formula, space group, case, functional, remark, result, experiment
hexagonal Ti3Si3N8, P-6, -, MACE-MPA-0 (machine-learned potential), without LO-TO splitting, ω_max(Γ) 733 cm-1, -
trigonal AlGaNAs, P3m1, "(0001) biaxial strain, ε = -0.8%", GGA-PBEsol, -, density of states within about 0.2 eV of the Fermi energy 0.118 states/eV per atom; ΔE vs. the undeformed cell 1.321 meV per atom; mean in-plane stress (negative in compression) -1.687 GPa, -
ScGeSbSe4, Cmme, -, PET-OMat-S (machine-learned potential), without LO-TO splitting, ω_max(Γ) 227 cm-1, -
trigonal AlInCu2Se4, P-3m1, -, revPBE+D3(BJ), -, calculated bandgap 0.58 eV, -
orthorhombic TlAgTe, Pnma, -, LDA, -, average volume per atom 26.4 Å³ per atom, volume 27.63 Å³/atom (diffraction)
B1 zirconium carbide, -, -, PET-OMAD-S (machine-learned potential), -, average volume per atom 12.7 Å³ per atom, "volume 12.98 Å³/atom (298 K, diffraction)"
orthorhombic chromium sulfide bromide, Pmmn, antiferromagnetic order between adjacent (010) planes, rev-vdW-DF2, -, average volume per atom 21.9 Å³ per atom, -
PbCdO2, -, "sheet, strained +2% along both in-plane axes", MS2, doubtful, conduction band minimum below the vacuum level 2.38 eV, -
In2Sb2Se3Te3, Imm2, -3% uniaxial strain along [001], r²SCAN, -, average volume per atom 28.2 Å³ per atom, -
tetragonal WAs, I41md, -, r²SCAN, -, density of states within about 0.2 eV of the Fermi energy 0.599 states/eV per atom; mean magnitude of the group velocity on the Fermi surface 4.210 10⁵ m/s, -
trigonal NiCoRuSi6, P3m1, -, SevenNet-l3i5 (machine-learned potential), -, formation energy -0.43 eV/atom, -
rhombohedral NbTaLiAgO6, R3, -, MACE-MPA-0 (machine-learned potential), -, average volume per atom 12.0 Å³ per atom, -
beta-silicon nitride, -, -, PBE+D3(BJ), -, calculated lowest direct band-gap energy E_dir 4.451 eV, "Si3N4 (γ, spinel, Fd-3m): band gap 5.05 eV"
rhombohedral Zr4C3N, R-3m, -, PET-OMat-S (machine-learned potential), -, average volume per atom 12.9 Å³ per atom, -
hexagonal HgSnSe2, P-6m2, -, r²SCAN, -, density of states within about 0.2 eV of the Fermi energy 0.180 states/eV per atom, -
cubic SrF2, Fm-3m, -1% biaxial strain in the (110) plane, LDA, -, average volume per atom 15.0 Å³ per atom, unstrained SrF2 (Fm-3m): volume 15.54 Å³/atom (diffraction)
orthorhombic CrK2F4, Fmmm, -, LDA, not the ground state, net spin moment 0.00 μB/atom, -
tetragonal bismuth, I41/amd, -, r²SCAN, -, average volume per atom 33.5 Å³ per atom, "Bi (R-3m): volume 34.99 Å³/atom (4 K, diffraction)"
tetragonal Sn2Ag3Ni3, P4mm, under 2 GPa, GGA-PBEsol, -, density of states within about 0.2 eV of the Fermi energy 0.569 states/eV per atom, -
trigonal InCsI2, P-3m1, -, HSE06@PBE, -, calculated bandgap 2.99 eV, -
trigonal Pb3SSe2, P-3m1, -, GGA-PBEsol, -, average volume per atom 27.5 Å³ per atom, -
Sr2OI2, Cmmm, -, SevenNet-0 (machine-learned potential), -, incompressibility 29 GPa, -
cubic SnNi4V4Si3, P-43m, -, PET-OMat-S (machine-learned potential), -, G_VRH 73.72 GPa; Hill-averaged Young's modulus 190.6 GPa; C11 240.6 GPa; C12 109.6 GPa; C44 79.76 GPa; Hill-averaged Poisson ratio 0.293, -
CdGa2O4, I-4, -, r²SCAN, -, average volume per atom 14.3 Å³ per atom, -
tetragonal Pb2ScSbO6, P4/mmm, "P4/mmm ordered phase, 33% dissimilar pairs", GGA-PBEsol, doubtful: it includes the strain energy of another functional's geometry, total-energy difference E − E(ordered Fm-3m) 66.92 meV per atom, -
CaCu5-type Co5La, -, -, PW91, -, density of states within about 0.2 eV of the Fermi energy 1.650 states/eV per atom; electron spin polarization in an energy window around EF -80.38 %; maximum local spin moment 1.491 μB, "ordered moment 1.6 μB (for Co, 293 K, time-of-flight neutron powder diffraction)"
SnSiO4, F-43m, -, PBE+rVV10L, -, electron band mass 0.47 m_0, -
orthorhombic HgSnSTe, Pmm2, -, GGA-PBEsol, -, density of states within about 0.2 eV of the Fermi energy 0.179 states/eV per atom; mean magnitude of the group velocity on the Fermi surface 5.900 10⁵ m/s, -
MgZnGe2O6, R3, +3% biaxial strain in the (0001) plane, GGA-PBEsol, -, average volume per atom 10.3 Å³ per atom, -
YS, Fm-3m, on the lattice of ScS, PET-OMat-S (machine-learned potential), -, incompressibility 186 GPa, "YS (Fm-3m): bulk modulus 93 GPa (powder, high-pressure energy-dispersive XRD)"
elpasolite CLLC, Fm-3m, +0.75% shear deformation between [001] and [110], GGA-PBEsol, -, static dielectric constant ε0 11.4, -
monoclinic SnTaSr2O6, C2/m, -, SevenNet-l3i5 (machine-learned potential), -, lowest zone-center optical phonon frequency (negative if imaginary) 63.88 cm-1, -